{"compound": "orthorhombic Pt2Ni2AgRu3 intermetallic", "space_group": "Amm2", "method": "PET-OMat-S (machine-learned potential)", "volume [Å³/atom]": 14.0}
{"compound": "rhombohedral WTaS3Se", "space_group": "R3m", "method": "rev-vdW-DF2", "volume [Å³/atom]": 19.1}
{"compound": "Hg4ZnSe4Te", "space_group": "Imm2", "system": "+2% biaxial strain in the (001) plane", "method": "r2SCAN", "volume [Å³/atom]": 29.7}
{"compound": "monoclinic Bi3CrNbO9 (bismuth chromium niobium oxide)", "space_group": "P2_1", "method": "PBE+U", "volume [Å³/atom]": 13.7}
{"compound": "Mg2Ga2O2Se3", "space_group": "P-3m1", "method": "SevenNet-l3i5+D3(BJ) (machine-learned potential)", "volume [Å³/atom]": 18.3}
{"compound": "tetragonal LaCoSb (lanthanum cobalt antimonide)", "space_group": "I4_1md", "method": "PBEsol", "volume [Å³/atom]": 22.9}
{"compound": "rocksalt cesium chloride", "method": "WC", "volume [Å³/atom]": 41.2, "lab value": "volume 43.24 Å³/atom (diffraction)"}
{"compound": "monoclinic Ag2ZnSi2 (silver zinc silicide)", "space_group": "C2/m", "method": "LDA", "volume [Å³/atom]": 17.0}
{"compound": "TlAgSe", "space_group": "P4/nmm", "method": "rev-vdW-DF2", "volume [Å³/atom]": 25.3, "lab value": "TlAgSe (Pnma): volume 25.11 Å³/atom (diffraction)"}
{"compound": "orthorhombic Au6InGe (gold indium germanide)", "space_group": "Cmmm", "method": "r2SCAN", "volume [Å³/atom]": 18.5}
{"compound": "orthorhombic AgHg2InSe4 (silver mercury indium selenide)", "space_group": "Ama2", "method": "PBEsol", "volume [Å³/atom]": 28.1}
{"compound": "monoclinic ordered AgAlS1.5Te0.5", "space_group": "C2", "system": "-0.8% strain applied along the [001] axis", "method": "PET-MAD-S 1.6 (machine-learned potential)", "volume [Å³/atom]": 23.3}
{"compound": "rhombohedral ordered In0.6Ga0.4As0.2Sb0.8", "space_group": "R3m", "method": "PBEsol", "volume [Å³/atom]": 30.9}
{"compound": "tetragonal Mn4FeIr3 intermetallic", "space_group": "I4/mmm", "method": "PBEsol", "volume [Å³/atom]": 12.8}
{"compound": "monoclinic CdAg2SiS3Te", "space_group": "Cm", "method": "HSE06", "volume [Å³/atom]": 24.5}
{"compound": "hexagonal titanium diboride", "system": "+3.6% strain applied along the [11-20] axis", "method": "r2SCAN", "volume [Å³/atom]": 8.7, "lab value": "unstrained TiB2 (P6/mmm): volume 8.55 Å³/atom (diffraction)"}
{"compound": "orthorhombic Pb3Si6C", "space_group": "Imm2", "method": "PET-OMAD-S (machine-learned potential)", "volume [Å³/atom]": 22.7}
{"compound": "tetragonal TaMoN (tantalum molybdenum nitride)", "space_group": "P4/nmm", "system": "+2% strain applied along the [001] axis", "method": "r2SCAN", "volume [Å³/atom]": 12.5, "lab value": "unstrained TaMoN (P4/nmm): volume 12.34 Å³/atom (diffraction)"}
{"compound": "tetragonal Na3OsS4 (sodium osmium sulfide)", "space_group": "I4/mmm", "method": "r2SCAN", "volume [Å³/atom]": 20.7}
{"compound": "As2Ir2O7", "space_group": "Fd-3m", "method": "MS1", "volume [Å³/atom]": 11.1}
{"compound": "rhombohedral Ge7S2SeTe4", "space_group": "R3m", "system": "(0001) plane strained biaxially by +0.8%", "method": "PBEsol", "volume [Å³/atom]": 23.7}
{"compound": "monoclinic Bi4S2TeSeCl4", "space_group": "Cm", "method": "r²SCAN+D3(BJ)", "volume [Å³/atom]": 29.8}
{"compound": "monoclinic Nb2CoAl4 intermetallic", "space_group": "Cm", "method": "PET-OMat-S (machine-learned potential)", "volume [Å³/atom]": 15.5}
{"compound": "monoclinic Zr8Co4SnSb3 (zirconium cobalt tin antimonide)", "space_group": "Cm", "method": "PBEsol", "volume [Å³/atom]": 19.2}
{"compound": "orthorhombic FeCoNi6B4 (iron cobalt nickel boride)", "space_group": "Amm2", "system": "P = 4 GPa", "method": "r2SCAN", "volume [Å³/atom]": 8.5}
{"compound": "tetragonal ordered CaMg0.5Cd1.5Ag2", "space_group": "P-4m2", "method": "HSE06", "volume [Å³/atom]": 24.0}
{"compound": "orthorhombic C13H16Ru", "space_group": "P2_12_12_1", "system": "P = 2 GPa", "method": "HSE06+D3", "volume [Å³/atom]": 7.7, "lab value": "C13H16Ru (P212121) at ambient pressure: volume 8.90 Å³/atom (150 K, diffraction)"}
{"compound": "monoclinic CrCu4Te3Se", "space_group": "Cm", "method": "MACE-MPA-0 (machine-learned potential)", "volume [Å³/atom]": 23.0}
{"compound": "Co4Ni4N", "space_group": "I4/mmm", "method": "SevenNet-l3i5 (machine-learned potential)", "volume [Å³/atom]": 10.4}
{"compound": "tetragonal Ir3Si (iridium silicide)", "space_group": "I4/mcm", "system": "(001) plane strained biaxially by +4.5%", "method": "r2SCAN", "volume [Å³/atom]": 14.4}
{"compound": "tetragonal CsK2InBr4 (cesium potassium indium bromide)", "space_group": "I4/mmm", "method": "PBEsol", "volume [Å³/atom]": 38.2}
{"compound": "hexagonal titanium carbide", "space_group": "P6_3/mmc", "system": "P = 4 GPa", "method": "r2SCAN", "volume [Å³/atom]": 10.6, "lab value": "TiC (Fm-3m) at ambient pressure: volume 10.13 Å³/atom (diffraction)"}